wurtzite cadmium(II) selenide, -0.5% (0001) biaxial strain
functional: PET-OMat-S (machine-learned potential)
direction-averaged lattice contribution to the thermal conductivity at 300 K: 8.473 W/mK
lattice thermal conductivity perpendicular to the c axis at 300 K: 7.874 W/mK
κ_L along the c axis at 300 K: 9.671 W/mK
direction-averaged lattice contribution to the thermal conductivity at 300 K with every element isotopically pure: 8.657 W/mK
lab value: unstrained CdSe (P63mc): thermal conductivity = 7.498 W/(m K) (295 K, photopyroelectric diffusivity and effusivity); unstrained CdSe (hexagonal, point group 6mm, P63mc): thermal conductivity = 6.2 W/(m K) (single crystal, in the basal plane, 293 K), thermal conductivity = 6.9 W/(m K) (single crystal, along c, 293 K)

rutile-type ZrO2 (space group P42/mnm), +3% biaxial strain in the (001) plane
functional: PET-MAD-S 1.6 (machine-learned potential)
direction-averaged lattice contribution to the thermal conductivity at 300 K: 12.14 W/mK
lattice thermal conductivity perpendicular to the c axis at 300 K: 9.517 W/mK
κ_L along the c axis at 300 K: 17.39 W/mK
direction-averaged lattice contribution to the thermal conductivity at 300 K with every element isotopically pure: 12.28 W/mK
lab value: unstrained ZrO2 (cubic, Fm-3m): thermal conductivity = 2 W/(m K) (ceramic); unstrained ZrO2 (phase not stated): thermal conductivity = 2 W/(m K) (ceramic, stabilised), thermal conductivity = 0.0209 W/(cm K), or 2.09 W/(m K)

gamma-sodium aluminum dioxide
functional: PET-MAD-S 1.6 (machine-learned potential)
direction-averaged lattice contribution to the thermal conductivity at 300 K: 5.062 W/mK
lattice thermal conductivity perpendicular to the c axis at 300 K: 4.375 W/mK
κ_L along the c axis at 300 K: 6.436 W/mK
direction-averaged lattice contribution to the thermal conductivity at 300 K with every element isotopically pure: 5.064 W/mK

Al2 As3 In1 (space group Imm2)
functional: PET-OMat-S+D3(BJ) (machine-learned potential)
direction-averaged lattice contribution to the thermal conductivity at 300 K: 21.57 W/mK
direction-averaged lattice contribution to the thermal conductivity at 300 K with every element isotopically pure: 21.60 W/mK

As4 Sn3 (space group P-43m)
functional: PET-OMAD-S (machine-learned potential)
direction-averaged lattice contribution to the thermal conductivity at 300 K: 5.324 W/mK
direction-averaged lattice contribution to the thermal conductivity at 300 K with every element isotopically pure: 5.522 W/mK

ordered Cd0.5Hg0.5S (space group R3m)
functional: PBEsol
remark: doubtful
direction-averaged lattice contribution to the thermal conductivity at 300 K: 2.467 W/mK
κ_L along the c axis at 300 K: 2.089 W/mK
direction-averaged lattice contribution to the thermal conductivity at 300 K with every element isotopically pure: 2.498 W/mK

ordered Al0.25Ga0.75Sb (space group P-43m)
functional: PBEsol
direction-averaged lattice contribution to the thermal conductivity at 300 K: 31.12 W/mK
direction-averaged lattice contribution to the thermal conductivity at 300 K with every element isotopically pure: 31.83 W/mK

Al2BPAs2 (space group P3m1), at 3 GPa
functional: PET-MAD-S 1.6 (machine-learned potential)
direction-averaged lattice contribution to the thermal conductivity at 300 K: 25.74 W/mK
lattice thermal conductivity perpendicular to the c axis at 300 K: 24.57 W/mK
κ_L along the c axis at 300 K: 28.09 W/mK
direction-averaged lattice contribution to the thermal conductivity at 300 K with every element isotopically pure: 25.79 W/mK

ordered Mg0.4Zn0.6O (space group I-4m2), 3 GPa
functional: r²SCAN
direction-averaged lattice contribution to the thermal conductivity at 300 K: 29.57 W/mK
lattice thermal conductivity perpendicular to the c axis at 300 K: 34.87 W/mK
direction-averaged lattice contribution to the thermal conductivity at 300 K with every element isotopically pure: 31.94 W/mK

GaAlAs2 (space group P3m1), +1.5% biaxial strain in the (0001) plane
functional: PET-MAD-S 1.6 (machine-learned potential)
direction-averaged lattice contribution to the thermal conductivity at 300 K: 39.41 W/mK
lattice thermal conductivity perpendicular to the c axis at 300 K: 42.33 W/mK
κ_L along the c axis at 300 K: 33.59 W/mK
direction-averaged lattice contribution to the thermal conductivity at 300 K with every element isotopically pure: 40.22 W/mK
lab value: unstrained Al0.5Ga0.5As (alloy, F-43m): thermal conductivity = 11 W/(m K) (alloy)

Bi1 Mg2 Na2 Sb1 (space group P4mm)
functional: r²SCAN
direction-averaged lattice contribution to the thermal conductivity at 300 K: 2.026 W/mK
lattice thermal conductivity perpendicular to the c axis at 300 K: 2.464 W/mK
κ_L along the c axis at 300 K: 1.148 W/mK
direction-averaged lattice contribution to the thermal conductivity at 300 K with every element isotopically pure: 2.076 W/mK

Mg5 O6 Zn1 (space group P-6m2), 4 GPa
functional: r²SCAN
direction-averaged lattice contribution to the thermal conductivity at 300 K: 35.23 W/mK
lattice thermal conductivity perpendicular to the c axis at 300 K: 33.87 W/mK
κ_L along the c axis at 300 K: 37.97 W/mK
direction-averaged lattice contribution to the thermal conductivity at 300 K with every element isotopically pure: 37.02 W/mK

ordered Mo0.5W0.5Te2 (space group P-3m1), 2/2 superlattice
functional: r²SCAN+rVV10
direction-averaged lattice contribution to the thermal conductivity at 300 K: 17.85 W/mK
lattice thermal conductivity perpendicular to the c axis at 300 K: 26.21 W/mK
direction-averaged lattice contribution to the thermal conductivity at 300 K with every element isotopically pure: 18.75 W/mK

beta-tellurium(VI) oxide
functional: PET-OMat-S+D3(BJ) (machine-learned potential)
direction-averaged lattice contribution to the thermal conductivity at 300 K: 49.64 W/mK
lattice thermal conductivity perpendicular to the c axis at 300 K: 42.86 W/mK
κ_L along the c axis at 300 K: 63.20 W/mK
direction-averaged lattice contribution to the thermal conductivity at 300 K with every element isotopically pure: 51.37 W/mK

cubic potassium tantalum oxide, initial symmetry P4mm
functional: PET-OMat-S (machine-learned potential)
direction-averaged lattice contribution to the thermal conductivity at 300 K: 10.93 W/mK
direction-averaged lattice contribution to the thermal conductivity at 300 K with every element isotopically pure: 10.99 W/mK
lab value: thermal conductivity = 13.1 W/(m K) (300 K)

In2GaAlN4 (space group I-4)
functional: PET-OMat-S (machine-learned potential)
direction-averaged lattice contribution to the thermal conductivity at 300 K: 47.66 W/mK
lattice thermal conductivity perpendicular to the c axis at 300 K: 49.75 W/mK
κ_L along the c axis at 300 K: 43.50 W/mK
direction-averaged lattice contribution to the thermal conductivity at 300 K with every element isotopically pure: 48.31 W/mK

Al4P3As (space group I-42m), +2.4% uniaxial strain along [001]
functional: PET-OMat-S (machine-learned potential)
direction-averaged lattice contribution to the thermal conductivity at 300 K: 40.11 W/mK
lattice thermal conductivity perpendicular to the c axis at 300 K: 40.82 W/mK
κ_L along the c axis at 300 K: 38.69 W/mK
direction-averaged lattice contribution to the thermal conductivity at 300 K with every element isotopically pure: 40.11 W/mK

rhombohedral tetraaluminium tricarbide, +1% (10-10) biaxial strain
functional: PET-OMAD-S (machine-learned potential)
direction-averaged lattice contribution to the thermal conductivity at 300 K: 19.17 W/mK
lattice thermal conductivity perpendicular to the c axis at 300 K: 20.62 W/mK
κ_L along the c axis at 300 K: 16.28 W/mK
direction-averaged lattice contribution to the thermal conductivity at 300 K with every element isotopically pure: 19.22 W/mK

low quartz (silicon(IV) oxide)
functional: PET-OMat-S (machine-learned potential)
direction-averaged lattice contribution to the thermal conductivity at 300 K: 5.531 W/mK
lattice thermal conductivity perpendicular to the c axis at 300 K: 4.331 W/mK
κ_L along the c axis at 300 K: 7.930 W/mK
direction-averaged lattice contribution to the thermal conductivity at 300 K with every element isotopically pure: 5.543 W/mK
lab value: thermal conductivity = 7.69 W/(m K) (quartz, average over directions), thermal conductivity = 6.21 W/(m K) (single crystal, in the basal plane, 300 K, TPRC recommended value from compiled measurements), thermal conductivity = 11.1 W/(m K) (quartz, single crystal, along c, 311 K, high vacuum apparatus)

ordered Ge0.25Si0.75 (space group P-4m2), 1 GPa
functional: PET-MAD-S 1.6 (machine-learned potential)
direction-averaged lattice contribution to the thermal conductivity at 300 K: 87.67 W/mK
lattice thermal conductivity perpendicular to the c axis at 300 K: 93.71 W/mK
κ_L along the c axis at 300 K: 75.58 W/mK
direction-averaged lattice contribution to the thermal conductivity at 300 K with every element isotopically pure: 97.90 W/mK
lab value: Ge0.25Si0.75 (alloy, amorphous): thermal conductivity = 0.76 W/(m K) (298 K, sputtered film, out-of-plane), thermal conductivity = 0.76 W/(m K) (298 K, cross-plane, sputtered film)

wurtzite AlN (space group P63mc), +2.25% shear strain between [0001] and [1-100]
functional: PET-OMat-S+D3(BJ) (machine-learned potential)
direction-averaged lattice contribution to the thermal conductivity at 300 K: 308.7 W/mK
lattice thermal conductivity perpendicular to the c axis at 300 K: 314.6 W/mK
κ_L along the c axis at 300 K: 297.0 W/mK
direction-averaged lattice contribution to the thermal conductivity at 300 K with every element isotopically pure: 309.1 W/mK
lab value: unstrained AlN (P63mc): thermal conductivity = 285 W/(m K) (295 K); unstrained AlN (wurtzite, P63mc): thermal conductivity = 250 W/(m K) (single crystal, 300 K), thermal conductivity = 2.85 W/(cm K) (300 K, highest measured value)

Al1 Ga5 In2 N8 (space group P3m1)
functional: PET-MAD-S 1.6 (machine-learned potential)
direction-averaged lattice contribution to the thermal conductivity at 300 K: 59.04 W/mK
lattice thermal conductivity perpendicular to the c axis at 300 K: 76.24 W/mK
κ_L along the c axis at 300 K: 24.64 W/mK
direction-averaged lattice contribution to the thermal conductivity at 300 K with every element isotopically pure: 63.45 W/mK

Ag4 Te4 Ti1 (space group I-42m)
functional: r²SCAN
remark: doubtful
direction-averaged lattice contribution to the thermal conductivity at 300 K: 0.776 W/mK
lattice thermal conductivity perpendicular to the c axis at 300 K: 0.883 W/mK
κ_L along the c axis at 300 K: 0.563 W/mK
direction-averaged lattice contribution to the thermal conductivity at 300 K with every element isotopically pure: 0.779 W/mK

beryllium monosulfide (space group P42/mnm), +3% (001) biaxial strain
functional: PET-MAD-S 1.6 (machine-learned potential)
direction-averaged lattice contribution to the thermal conductivity at 300 K: 56.35 W/mK
lattice thermal conductivity perpendicular to the c axis at 300 K: 43.71 W/mK
κ_L along the c axis at 300 K: 81.62 W/mK
direction-averaged lattice contribution to the thermal conductivity at 300 K with every element isotopically pure: 58.59 W/mK

Mg4ZnO5 (space group R-3m), at 6 GPa
functional: PET-MAD-S 1.6 (machine-learned potential)
direction-averaged lattice contribution to the thermal conductivity at 300 K: 18.59 W/mK
lattice thermal conductivity perpendicular to the c axis at 300 K: 22.44 W/mK
κ_L along the c axis at 300 K: 10.89 W/mK
direction-averaged lattice contribution to the thermal conductivity at 300 K with every element isotopically pure: 19.96 W/mK

trilithium nitride (space group Pm-3m), +3% uniaxial deformation along [001]
functional: PET-MAD-S 1.6+D3(BJ) (machine-learned potential)
direction-averaged lattice contribution to the thermal conductivity at 300 K: 23.71 W/mK
lattice thermal conductivity perpendicular to the c axis at 300 K: 23.97 W/mK
κ_L along the c axis at 300 K: 23.19 W/mK
direction-averaged lattice contribution to the thermal conductivity at 300 K with every element isotopically pure: 25.15 W/mK

Ga4N3P (space group P-43m)
functional: PET-OMAD-S (machine-learned potential)
direction-averaged lattice contribution to the thermal conductivity at 300 K: 48.57 W/mK
direction-averaged lattice contribution to the thermal conductivity at 300 K with every element isotopically pure: 51.27 W/mK

anosovite-type tritantalum pentanitride, +0.75% (010) biaxial strain
functional: PET-OMAD-S (machine-learned potential)
direction-averaged lattice contribution to the thermal conductivity at 300 K: 11.21 W/mK
direction-averaged lattice contribution to the thermal conductivity at 300 K with every element isotopically pure: 11.21 W/mK

Al2 Ga1 P3 (space group Imm2), 8 GPa
functional: PET-OMAD-S (machine-learned potential)
direction-averaged lattice contribution to the thermal conductivity at 300 K: 33.71 W/mK
direction-averaged lattice contribution to the thermal conductivity at 300 K with every element isotopically pure: 34.30 W/mK

Ba2ZnO2I2 (space group C2/m)
functional: r²SCAN
direction-averaged lattice contribution to the thermal conductivity at 300 K: 1.452 W/mK
direction-averaged lattice contribution to the thermal conductivity at 300 K with every element isotopically pure: 1.456 W/mK

ordered Hg0.25Cd0.75Te (space group Pmm2)
functional: PET-MAD-S 1.6 (machine-learned potential)
direction-averaged lattice contribution to the thermal conductivity at 300 K: 1.649 W/mK
direction-averaged lattice contribution to the thermal conductivity at 300 K with every element isotopically pure: 1.656 W/mK

ordered MgS0.5Te0.5 (space group R3m), +4.5% (0001) biaxial strain
functional: PET-MAD-S 1.6 (machine-learned potential)
direction-averaged lattice contribution to the thermal conductivity at 300 K: 8.315 W/mK
lattice thermal conductivity perpendicular to the c axis at 300 K: 8.776 W/mK
κ_L along the c axis at 300 K: 7.394 W/mK
direction-averaged lattice contribution to the thermal conductivity at 300 K with every element isotopically pure: 8.727 W/mK